Simulation summary

Task: estimate the PBEsol result for hexagonal WN (P-6m2, no. 187).
Answer: bulk modulus B0 407 GPa
In the lab, it shows a bulk modulus of 342 GPa (powder, hydrostatic volume compression).